Crystal & Space group & System & Theory & Remark & Result & experiment \\
\hline
CoPd & #187 & - & AM05 & - & DOS within ~0.2 eV of E$_{F}$ 1.037 states/eV per atom; mean magnitude of the group velocity on the Fermi surface 3.282 10⁵ m/s; spin polarization near the Fermi level -73.86 %; maximum site-projected spin moment 1.908 μB & Co0.5Pd0.5 (alloy, Fm-3m): ordered moment 1.97 μB (for Co, magnetic diffuse neutron scattering) \\
cubic Br$_{6}$K$_{2}$Sn & - & -0.5% equibiaxial strain in (110) & PET-MAD-S 1.6 (machine-learned potential) & without LO-TO splitting & highest-frequency Γ mode without LO–TO splitting 218 cm^-1 & - \\
ordered Zr$_{0.5}$Ti$_{0.5}$Cl$_{4}$ & #3 & +1% equibiaxial strain in (001) & DFT-r2SCAN & doubtful & effective mass of electrons 5.68 m0 & - \\
ordered Ge$_{0.1}$Si$_{0.9}$ & #160 & +1.6% axial strain in the [0001] direction & PET-OMAD-S (machine-learned potential) & - & strain energy per atom 2.423 meV/atom; tension-positive uniaxial stress 2.378 GPa & - \\
C$_{3}$Nb$_{4}$Si MAX phase & - & -3% axial strain in the [0001] direction & DFT-PBE & doubtful & DOS within ~0.4 eV of E$_{F}$ 0.352 states/eV per atom & - \\
AsMn$_{3}$P$_{2}$Pd$_{3}$ & #174 & - & PET-OMat-S (machine-learned potential) & - & G$_{H}$ 25.35 GPa; VRH-averaged elastic modulus E 69.82 GPa; stiffness matrix element C11 144.8 GPa; stiffness matrix element C12 109.8 GPa; stiffness matrix element C13 59.16 GPa; stiffness matrix element C33 125.8 GPa & - \\
P$_{3}$Sn & #166 & - & DFT-PBEsol & - & average volume per atom 20.2 A^3/atom & volume 20.65 Å³/atom (diffraction) \\
ordered In$_{1.5}$Ga$_{0.5}$O$_{3}$ & #146 & -1.6% equibiaxial strain in (10-10) & DFT-PBEsol & - & average volume per atom 11.7 A^3/atom & - \\
ordered Hf$_{0.5}$Zr$_{0.5}$N & #164 & fixed HfMoN$_{2}$ cell & DFT-HSE06 & - & calculated band-gap energy 0.00 eV & - \\
Au$_{3}$S$_{2}$Tl & #12 & - & HSE06@PBE & - & calculated band-gap energy 1.45 eV & - \\
InSb & P4/mmm & at 1.5 GPa & DFT-r2SCAN & - & average volume per atom 28.0 A^3/atom & InSb (F-43m) at ambient pressure: volume 33.98 Å³/atom (diffraction) \\
Sn2PtS4Se2 & - & sheet, -0.8% biaxial strain in its plane & PET-MAD-S 1.6 (machine-learned potential) & without LO-TO splitting & highest-frequency Γ mode without LO–TO splitting 320 cm^-1 & - \\